Simulation summary

When Fe1 Ga3 Pt2 U3 in P-6, hexagonal is calculated with SOGGA (remark: doubtful), the volume is 17 Å³ per atom.
When Al2 As2 Ga2 P1 Sb1 in P1, triclinic is calculated with r²SCAN, the volume is 24 Å³ per atom.
We ran BEEF-vdW on Sn2 Ti3 Zr3 in Pm, monoclinic and found that its volume is 20 Å³ per atom.
When Mg5 S1 Se3 Te1 in Cm, monoclinic is calculated with GGA-PBEsol, the volume is 21 Å³ per atom.
When Ge3C2 in Imm2 is calculated with LDA, the volume is 14 Å³ per atom.
We ran GGA-PBEsol on Ag1 Br4 Cs1 Cu1 Li1 in C2, monoclinic (remark: doubtful: two programs disagree under PBEsol) and found that its volume is 31 Å³ per atom.
When Al1 In1 Mg1 O6 Sn1 in R3, rhombohedral is calculated with GGA-PBEsol, the volume is 11 Å³ per atom.
We ran GGA-PBEsol on Nb2CuCS2 in P3m1 and found that its volume is 14 Å³ per atom.
When Ta3Au2 in I4/mmm is calculated with r²SCAN, the volume is 18 Å³ per atom.
When Al1 Au1 S2 in P4<sub>2</sub>/m, tetragonal is calculated with r²SCAN, the volume is 27 Å³ per atom.
When Ir (iridium) in P6<sub>3</sub>/mmc, hexagonal is calculated with GGA-PBEsol, the volume is 14 Å³ per atom. Experimentally, Ir (Fm-3m) has a volume of 14.15 Å³/atom (diffraction).
When alpha-PbO2-type GeO2 in Pbcn is calculated with r²SCAN, the volume is 9 Å³ per atom. In experiments on GeO2 (P42/mnm), the volume is 9.23 Å³/atom (diffraction).
We ran r²SCAN on La1 Sn4 Y3 in Cm, monoclinic and found that its volume is 29 Å³ per atom.
We ran GGA-PBEsol on Ba1 Sb2 Zn2 in P-3m1, trigonal and found that its volume is 28 Å³ per atom.
When Co1 Fe1 Pt1 in P-6m2, hexagonal is calculated with GGA-PBEsol, the volume is 12 Å³ per atom.
We ran PET-OMAD-S (machine-learned potential) on Hf2 Sn1 in I4/mcm, tetragonal and found that its volume is 22 Å³ per atom.